First-principles data

We ran rigid-ion Morse (force field) on Mg2ZnO3 (P-6m2) (-1% biaxial strain in the (0001) plane) and found that its strain energy is 1.988 meV atom⁻¹ and its average in-plane normal stress (+ tensile, − compressive) is -2.945 GPa. When BaSr3Mg2Sb4 (Cm) is calculated with r2SCAN, the crystal density is 4.363 g/cm^3, the average nearest-neighbor distance ⟨dNN⟩ is 3.069 Å, the cell length a is 17.77 Å, the unit cell dimension b is 4.793 Å, the length of lattice vector c is 8.366 Å and the conventional unit cell angle β is 90.47 deg. When D022 VPd3 (I4/mmm) (+2% biaxial strain in the (001) plane) is calculated with r2SCAN, the volume per atom is 14.7 Å³ per atom. Experimentally, unstrained VPd3 (I4/mmm) has a volume of 14.34 Å³/atom (diffraction). We ran LDA on the Sr-Ni-Zn compound SrNi2Zn3 (P6/mmm, no. 191) and found that its density of electronic states g(E) within roughly 0.2 eV on either side of the Fermi level is 0.529 states/eV per atom. We ran HISS on the Ti-Cu compound TiCu3 (Pm-3m, no. 221) and found that its calculated energy gap is 0.00 eV. We ran vdW-DF3-opt1 on 1T-titanium diselenide (P-3m1, no. 164) (uniaxial strain ∥ [1-100]: -2.4%) and found that its volume per atom is 20.7 Å³ per atom. In experiments on unstrained TiSe2 (P-3m1), the volume is 21.80 Å³/atom (diffraction). When the Al-Co-Mo-Ni compound AlCoMoNi (Pmmm, no. 47) is calculated with PBEsol, the volume per atom is 12.4 Å³ per atom. We ran rVV10 on ordered In0.5Ga0.5SeI (Cm, no. 8) (biaxial ε∥ = +0.75%, (010) plane) and found that its volume per atom is 33.9 Å³ per atom. We ran PBEsol on the In-Au-Al compound InAu5Al (P4/mmm, no. 123) and found that its bulk modulus K is 133 GPa. When the Pt-Mn compound PtMn (Pm-3m, no. 221) (constrained to the NiMn lattice) is calculated with GW (G0W0@PBE), the density of electronic states g(E) within roughly 0.2 eV on either side of the Fermi level is 0.574 states/eV per atom and the degree of spin polarisation around EF is -22.98 %. When ordered Cs1.5Rb0.5CuP (Pm, no. 6) is calculated with SevenNet-l3i5 (machine-learned potential) (remark: doubtful: it relaxed to a cell whose proportions differ from the given one's by over 8%), the E_form is -0.29 eV atom⁻¹. We ran SevenNet-0 (machine-learned potential) on BaScGeF (P4/nmm) (+1% biaxial strain in the (110) plane) and found that its strain energy is 1.263 meV atom⁻¹ and its average in-plane normal stress (+ tensile, − compressive) is 0.775 GPa.